Benchmark for UGe2 (Cmmm)

Formation energy. Calculations give -0.403 eV/atom with DFT (r2SCAN), -0.271 eV/atom with PET-OMat-S (machine-learned potential) and -0.239 eV/atom with DFT-PBEsol. Experiment gives -20.9 kcal/mol, or -0.302 eV/atom (formation enthalpy, 298 K).

Band gap. Calculations give 0.00 eV with DFT (r2SCAN), 0.00 eV with hybrid DFT (HSE06), 0.00 eV with DFT (LDA), 0.00 eV with r2SCAN+SOC, 0.00 eV with PBEsol+SOC, 0.00 eV with WC, 0.00 eV with SOGGA11, 0.00 eV with DFT-PBEsol, 0.00 eV with TASK and 0.00 eV with HSEsol. Measurements give 0 eV (orthorhombic, a metal, no gap).

Net moment. Calculations give 0 μB/atom with DFT (r2SCAN), 0.641 μB/atom with hybrid DFT (HSE06), 0.457 μB/atom with DFT (LDA), 0.734 μB/atom with TASK, 0.475 μB/atom with SOGGA11, 0.651 μB/atom with r2SCAN+SOC, 0.639 μB/atom with HSEsol, 0.458 μB/atom with PBEsol+SOC, 0.534 μB/atom with WC and 0.535 μB/atom with DFT-PBEsol. Measurements give 0.4667 μB (saturation moment per atom, orthorhombic, ferromagnetic) and 0.5 μB (saturation moment per atom).